Computed values

At the PBEsol level, NbTaHfC3 in I4mm, tetragonal (remark: without LO-TO splitting) shows a highest-frequency Γ mode without LO–TO splitting of 646 1/cm.
According to PBEsol+D3, an As-on-Se substitution (As_Se) in Cd2BaCSe in P3m1, trigonal ((0001) biaxial strain ε_∥ = -1% (ordered-cell indexing), 1 of 6 sublattice sites) has a theoretical energy separation between the highest filled and lowest empty states of 0.000 eV.
At the PBE level, a (110) thin film of CdSe (t ≈ 9 Å, outermost Se atoms replaced with S) shows a theoretical minimum direct band gap of 1.343 eV.
According to MACE-MPA-0 (machine-learned potential), CaLaAlO4 in I4mm has a V/N of 12 A^3/atom.
At the LDA level, a freestanding sheet of SbVS4 in P2/m, monoclinic (1 monolayer) (remark: doubtful) shows a work function Φ of 5.7 eV.
At the TPSS level, Al4P2NAs in Pm, monoclinic (remark: doubtful: it includes the strain energy of another functional's geometry) shows an E_f of -0.6 eV atom⁻¹.
At the PBE level, a (100)-oriented surface of cassiterite (SnO2) (9.6 Å thick) shows a γ_surf of 1.1 J/m2.
At the PBE level, the (111) surface of Ni in Fm-3m (8.1 Å film) shows a magnetic moment per atom of 0.7 μB/atom.
According to PBEsol, a N-on-O substitution (N_O) (next to 4 Mg and 2 Zn) in ZnMgO2 in P4/mmm, tetragonal (1 out of 16) has a lattice parameter along the a axis of 3.020 Å, a cell parameter along the c axis of 4.197 Å, an average nearest-neighbor distance at the 6-coordinate dopant site of 2.094 Å and a volumetric strain based on volume per atom of 0.113 %.
At the r2SCAN level, the AlNi2Nb(110) surface in Fm-3m, cubic (8.4 Å thick) shows a work function Φ of 4.3 eV.
According to PBEsol, the In2CuAu3(110) surface in P4mm, tetragonal (7.5 Å thick) has an average distance from each atom to its closest neighbor of 2.764 Å, an extent of the slab's atomic coordinates along the surface normal of 5.350 Å and a smallest interatomic separation of 2.676 Å.
At the PBE level, the (11-20) surface of CuZnSSe in P3m1 (7.6 Å film) shows an average distance from each atom to its closest neighbor of 2.292 Å, an extent of the slab's atomic coordinates along the surface normal of 6.087 Å and a smallest interatomic separation of 2.204 Å.
According to BLYP, O substituting for N (next to 3 Al and 3 Y) in Y2ScAlN4 in R-3m (1 in 16) (remark: doubtful: it includes the strain energy of another functional's geometry) has an energy of substitution of -2.9 eV.
According to r²SCAN+D3(BJ), a Na-on-Ca substitution (Na_Ca) in Ti2CaSrO6 in I-42m, tetragonal (1 out of 4) (remark: doubtful) has a net spin magnetisation per cell of 0.328 μB and a maximum local spin moment of 0.024 μB.
When PtCu (R-3m) is measured, a = 2.7, c = 12.9 Å (L1_1 (rhombohedral, ordered)). At the PBEsol level, L11 PtCu in R-3m shows a lattice parameter along the a axis of 2.701 Å and a cell parameter along the c axis of 12.79 Å.
At the r2SCAN level, BiNaTe2 in R-3m, rhombohedral (remark: doubtful: it includes the strain energy of another functional's geometry) shows an E_f of -0.6 eV atom⁻¹.
Experimentally, MoWS4 (alloy, P63/mmc) has a band gap of 2.2 eV (1 layer, 300 K, scanning tunnelling spectroscopy). According to PBE, a freestanding sheet of MoWS4 in Pmma, orthorhombic (1 monolayer) has a theoretical electronic band gap of 1.8 eV.
According to LDA, a freestanding sheet of 1T-CrTe2 (4-layer) has a work function Φ of 5.3 eV.
According to rev-vdW-DF2, the InSc4N5(010) surface in Immm, orthorhombic (6.8 Å thick) (remark: doubtful: it includes the strain energy of another functional's geometry) has a γ_surf of 1.4 J/m2.
According to SevenNet-l3i5 (machine-learned potential), Al2Tl2AuCo in R-3m, rhombohedral has an E_f of -0.1 eV atom⁻¹.
According to SevenNet-l3i5 (machine-learned potential), a neutral Y-on-I antisite (Y_I) in a sheet of YCI (supercell size: 24 atoms, reference: pure elements) has a defect formation enthalpy ΔH_f of 3.3 eV.
According to LDA (VWN), Zn2CaSb2 in P-3m1, trigonal (remark: doubtful) has a DOS near E_F (about ±0.2 eV) of 0.050 states/eV per atom.
Experiment gives bulk ZnTe (F-43m) a band gap of 2.3 eV (bulk). At the HSE06 level, the (110) surface of ZnTe in F-43m (6.6 Å film) shows a theoretical minimum direct band gap of 2.639 eV.
According to LDA, the ZnCdSe2(11-20) surface in R3m, rhombohedral (4.1 Å thick) has an E_vac − E_CBM of 3.9 eV.
At the r²SCAN+D3(BJ) level, an As-on-Se substitution (As_Se) (site 1 of 4) in Mo2WNbSe8 in Pmm2, orthorhombic (1 out of 16) shows a DOS near E_F (about ±0.4 eV) of 0.284 states/eV per atom.
At the PBEsol level, a neutral C vacancy in CV2 in P-3m1 (27-atom cell) shows a DOS near E_F (about ±0.4 eV) of 0.743 states/eV per atom.
According to PBEsol, Sn3Cu2AuNi6 in P-3m1, trigonal has a lattice parameter along the a axis of 4.209 Å, a cell parameter along the c axis of 10.40 Å, a density ρ of 10.74 g/cm³, an average distance from each atom to its closest neighbor of 2.539 Å and a smallest interatomic separation of 2.521 Å.
According to PET-OMat-S (machine-learned potential), Y substituting for Sr in SrAl4 in I4/mmm (1 in 5) has an energy of substitution of 0.1 eV.
At the PET-MAD-S 1.6 (machine-learned potential) level, InGaSbBi in R3m, rhombohedral shows a V/N of 34 A^3/atom.
As measured, ZnO (P63mc) has a volume of 11.80 Å³/atom (diffraction). According to r2SCAN, zinc-blende ZnO has a V/N of 12 A^3/atom.
Measurements on CeSrO3 (perovskite, Pnma) find a density of 5.854 g/cm³ (from unit-cell volume). According to PBE, CeSrO3 in P3m1, trigonal has a lattice parameter along the a axis of 3.862 Å, a cell parameter along the c axis of 6.083 Å, a density ρ of 5.828 g/cm³ and an average distance from each atom to its closest neighbor of 2.309 Å.
At the MACE-MPA-0 (machine-learned potential) level, NiTiSi4 in P4/mmm, tetragonal shows a C44 of 89.95 GPa, a ν (Hill average) of 0.276, a longitudinal wave velocity of the polycrystalline aggregate of 7.517 km/s, a transverse sound velocity v_t of the polycrystalline aggregate of 4.183 km/s and an elastic Debye temperature θ_D of 564.0 K.